First-principles data

Mg₃Hg₂Te₅ (R3m), at 1 GPa by r²SCAN → volume 33.6 Å³ per atom
Al₈CuIr₃ (P422) by PET-OMAD-S (machine-learned potential) → volume 15.7 Å³ per atom
MoPd6Al (P4/mmm) by r²SCAN → volume 14.7 Å³ per atom
Rh2O3(II)-type Ga₂O₃, -1% biaxial strain in the (100) plane by PET-OMat-S+D3(BJ) (machine-learned potential) → volume 9.6 Å³ per atom; vs measured: unstrained Ga2O3 (C2/m): volume 10.44 Å³/atom (273 K, diffraction)
ScTa₃ (P6₃/mmc) by r²SCAN → volume 19.7 Å³ per atom
CaCuB (P6̄m2) by N12 (remark: doubtful: it relaxed to a cell whose proportions differ from the given one's by over 8%) → volume 15.4 Å³ per atom
NbRuIrCo (Pmmm) by vdW-DF-C09 → volume 13.6 Å³ per atom
Ge2In2Te5 (P-3m1) by rVV10 → volume 31.0 Å³ per atom